crystal	space group	system	functional	remark	result	measured
Ge2SbBiSe5	-	freestanding sheet, 180°-twisted bilayer, Se-on-Sb stacking	hybrid DFT (HSE06)	-	VBM depth below vacuum 5.34 eV	-
InPN2	-	sheet, two layers, turned 180°, N over N	PBE+D3	-	DOS within ~0.2 eV of EF 0.212 states/eV per atom	-
DyPtBi	#216	-	DFT-PBE	-	largest atomic spin magnetic moment 4.666 μB	-
YIrAl	#74	-	DFT-PBEsol	-	average volume per atom 17.9 Å³ per atom	-
ZrS2	-	freestanding sheet, 2L, θ = 180°, S atop S	hybrid DFT (HSE06)	-	computed energy gap 1.74 eV	-
BiInSeTe2	-	freestanding sheet	PET-OMAD-S+D3(BJ) (machine-learned potential)	-	formation energy per atom -0.16 eV atom⁻¹	-
Ag2Cu2NiPdSn2	#6	1/1 superlattice	DFT-PBEsol	-	D_calc 10.11 g cm⁻³; ⟨dNN⟩ 2.690 Å; lattice constant a 4.998 Å; cell parameter along the b axis 4.452 Å; c lattice constant 5.505 Å; conventional unit cell angle β 91.32 degrees	-
SnCl4	#13	-	DFT (r2SCAN)	doubtful	orientationally averaged effective hole mass (harmonic average) 1.980 mₑ	-
BaSrCuO2Br	#160	1/1 superlattice	DFT (LDA)	-	formation energy per atom -2.30 eV atom⁻¹	-
SnGeSi2O8	#6	1/1 superlattice	DFT (r2SCAN)	-	orientationally averaged effective hole mass (harmonic average) 1.414 mₑ	-
Nb3In	Pm-3n	-	DFT-PBEsol	-	formation energy per atom -0.01 eV atom⁻¹	-
Ga2TeSe	-	sheet	HSE06@PBE	-	computed direct gap Eg,dir 1.927 eV	-
LaLu2AlO6	#146	-	DFT-PBEsol	-	CBM effective mass 0.49 mₑ	-
NbSTe	R3m	-	DFT (LDA)	doubtful	DOS within ~0.4 eV of EF 0.760 states/eV per atom	-
LiSc	P4/mmm	1 + 1 superlattice	DFT-PBEsol	-	DOS within ~0.4 eV of EF 1.296 states/eV per atom	-
PdRh	#166	1/1 superlattice	DFT (r2SCAN)	-	DOS within ~0.4 eV of EF 1.537 states/eV per atom	-
NbSe2	-	freestanding sheet	rev-vdW-DF2	-	computed energy gap 0.00 eV	-
BaSrTaSnO6	#123	2/2 superlattice	DFT-PBEsol	-	average volume per atom 14.1 Å³ per atom	-
PbGeZn2O4	P4mm	1 + 1 superlattice	DFT (LDA)	-	CBM effective mass 0.72 mₑ	-
Si3Ge3Sn2	#7	2/2 superlattice	DFT (r2SCAN)	-	DOS within ~0.4 eV of EF 0.084 states/eV per atom	-
CaAl2Si2-type BaCd2As2	#164	-	DFT (r2SCAN)	-	computed energy gap 0.70 eV	band gap 0.73 eV (powder, photoluminescence)
TiGaAl2As4	#115	-	rVV10	-	magnetic moment 0.12 μ_B/atom	-
NiPtFe2	#123	3/3 superlattice	DFT-PBE	-	D_calc 11.90 g cm⁻³; ⟨dNN⟩ 2.577 Å; lattice constant a 2.653 Å; c lattice constant 21.72 Å; mean nearest-neighbour (NN) distance of nickel for a coordination number of 12 2.567 Å; mean nearest-neighbour (NN) distance of platinum for a coordination number of 12 2.680 Å	-
AlVSe2S2	#6	1/1 superlattice	DFT (r2SCAN)	-	magnetic moment 0.08 μ_B/atom	-
Y2CF	R-3m	-	DFT (LDA)	-	formation energy per atom -1.73 eV atom⁻¹	-
CdMnO2	P3m1	-	MACE-MPA-0 (machine-learned potential)	not the ground state	average volume per atom 15.5 Å³ per atom	-
Mn2Pt3Ni3	#47	-	WC	-	DOS within ~0.4 eV of EF 0.935 states/eV per atom; spin polarisation of the electronic states near the Fermi level 21.93 %; largest atomic spin magnetic moment 3.243 μB	-
NbSiC2	#186	-	DFT-PBEsol	-	average volume per atom 12.2 Å³ per atom	-
InGaAl4P2As4	Pmm2	2 + 2 superlattice	DFT-PBE	-	average volume per atom 23.5 Å³ per atom	-
WMoSe4	#187	-	DFT-PBE	doubtful: it includes the strain energy of another functional's geometry	formation energy per atom -0.59 eV atom⁻¹	-
NiBr2	-	sheet, two layers, turned 180°, Br over Br	PBE+D3(BJ)	-	computed energy gap 0.69 eV	-
MnFePtNi	#160	-	DFT-PBEsol	not the ground state; doubtful: the average over energy may be far from the value at the Fermi level itself, and can even change the other way	DOS within ~0.4 eV of EF 1.117 states/eV per atom	-